tellurium (Cmmm) | optB88-vdW | volume: 34.3 Å3/atom; vs measured: Te (P3221): volume 33.77 Å³/atom (diffraction)
δ-gallium selenide (P6₃mc), two-dimensional structure, 1 layer | HSE06@PBE | electron affinity: 3.45 eV; vs measured: GaSe (phase not stated): electron affinity 3.35 eV
Ag3 Li3 Sn2 (Pmmm) | PET-OMAD-S (machine-learned potential) | polycrystalline shear modulus in the Voigt-Reuss-Hill approximation: 20.10 GPa | Young's modulus E in the Hill approximation: 52.20 GPa | Poisson's ratio (Voigt–Reuss–Hill average): 0.299
Au2 Nb3, (001)-cut slab, about 8 Å thick, with Hg for the outermost Au | DFT-PBE (remark: doubtful) | density of electronic states g(E) within roughly 0.2 eV on either side of the Fermi level: 1.006 states/eV per atom